Calculated properties

Q: What does DFT (PBE) give for Mg2ZnO3 (I4/mmm) (-0.75% biaxial strain in the (001) plane)?
A: The atomic volume is 9.7 A^3/atom.

Q: What does DFT (PBE) give for BaMnAs (P212121)?
A: The atomic volume is 26.5 A^3/atom.

Task: estimate the MACE-MPA-0 (machine-learned potential) result for ordered Mg0.5Zn0.5Te (No. 8).
Answer: atomic volume 32.3 A^3/atom

Task: estimate the PET-OMAD-S (machine-learned potential) result for O9ReW2 (No. 65).
Answer: atomic volume 13.6 A^3/atom

Q: What does r2SCAN meta-GGA give for B2 MgSc (No. 221)?
A: The atomic volume is 23.3 A^3/atom.

Q: What does LAK give for wurtzite AlN (No. 186) (+0.75% biaxial strain in the (0001) plane)?
A: The atomic volume is 10.6 A^3/atom.
In the lab, unstrained AlN (P63mc) shows a volume of 10.43 Å³/atom (diffraction).

Task: estimate the r2SCAN+rVV10 result for PtS2 (No. 164) (remark: doubtful: it relaxed to a cell whose proportions differ from the given one's by over 8%).
Answer: atomic volume 18.7 A^3/atom
When it is measured, the volume is 18.26 Å³/atom (diffraction).

Q: What does DFT-LDA give for Zr2CN (C2/m) (-1.6% uniaxial strain along [010])?
A: The atomic volume is 12.0 A^3/atom.

Q: What does rigid-ion Morse (force field) give for hexagonal BaO3Ti (No. 194)?
A: The atomic volume is 13.3 A^3/atom.
In experiments on BaO3Ti (P63/mmc), the volume is 13.21 Å³/atom (296 K, diffraction).

Task: estimate the DFT (PBEsol) result for GeHfO8Zr2 (No. 82) (+1% biaxial strain in the (001) plane).
Answer: atomic volume 11.0 A^3/atom

Q: What does SevenNet-0 (machine-learned potential) give for Mn2NiSe4 (No. 227) (+1.5% uniaxial strain along [001])?
A: The atomic volume is 18.1 A^3/atom.

Q: What does PET-OMAD-S (machine-learned potential) give for Al4Ni3 (No. 12) (-1.2% biaxial strain in the (100) plane)?
A: The atomic volume is 14.0 A^3/atom.